{"formula": "layered hexagonal AlN", "sg": "P63/mmc, No. 194", "case": "(10-10) facet, 14.3 Å film", "xc": "PBE0@PBE", "theoretical band-gap energy [eV]": 3.8, "experiment": "bulk AlN (P63mc): band gap = 6.19 eV (7 K)"}
{"formula": "Br6 Ge2 Mg1", "sg": "P-3m1, No. 164", "case": "point defect In_{Ge}, 1 in 8", "xc": "DFT (LDA)", "remark": "doubtful: the moment doesn't fit the electron count, so bands are partly filled on this k-mesh", "net spin magnetization integrated over the cell [Bohr magnetons]": 0.527, "largest single-site spin moment (m_max) [Bohr magnetons]": 0.126}
{"formula": "As1 Cu1 Si1 Zr1", "sg": "P4/nmm, No. 129", "case": "(100) facet, 5.5 Å film", "xc": "DFT-PBEsol", "avg. NN distance r_NN [Å]": 2.515, "film thickness measured between the outermost atomic centers [Å]": 4.003, "shortest interatomic contact [Å]": 2.404}
{"formula": "α-PbO2-type ZnF2", "case": "point defect Cu_{Zn}, 25% Cu", "xc": "mBJ", "net spin magnetization integrated over the cell [Bohr magnetons]": 1, "largest single-site spin moment (m_max) [Bohr magnetons]": 0.888}
{"formula": "Al2 C3 Hf5", "sg": "C2/m, No. 12", "case": "point defect Zn_{Al}, 1 in 6", "xc": "DFT-PBE", "D(E) averaged from about 0.4 eV below to about 0.4 eV above E_F [states/eV per atom]": 0.344}
{"formula": "Co1 Ni3 Si8", "sg": "Pmmm, No. 47", "case": "point defect Ga_{Si} (next to 4 Ni), 1 in 16", "xc": "DFT-PBEsol", "D(E) averaged from about 0.4 eV below to about 0.4 eV above E_F [states/eV per atom]": 0.179}
{"formula": "ordered Zr0.75Ti0.25O2", "sg": "C222, No. 21", "xc": "DFT-PBE", "θ_D from the mean sound velocity [K]": 429.5}
{"formula": "Cu2 Ge2 Sr1", "sg": "I4/mmm, No. 139", "xc": "optB88-vdW", "D(E) averaged from about 0.2 eV below to about 0.2 eV above E_F [states/eV per atom]": 0.311}
{"formula": "Al1 As2 Ga2 Sb1", "sg": "I-4m2, No. 119", "case": "(100) facet, 4.2 Å film", "xc": "DFT-PBE", "E_vac − E_CBM [eV]": 3.9}
{"formula": "Pd", "sg": "Fm-3m", "case": "(111) surface, 9.1 Å film", "xc": "DFT-PBE", "D(E) averaged from about 0.2 eV below to about 0.2 eV above E_F [states/eV per atom]": 2.331}
{"formula": "WS2", "case": "sheet", "xc": "DFT-PBEsol", "E_vac − E_CBM [eV]": 3.9}
{"formula": "B1 AlAs", "case": "neutral point defect As_{Al}, 54-atom cell", "xc": "DFT-r2SCAN", "mean outward NN displacement Δr around the defect [Å]": 0.028, "maximum host-atom displacement Δr_max [Å]": 0.031}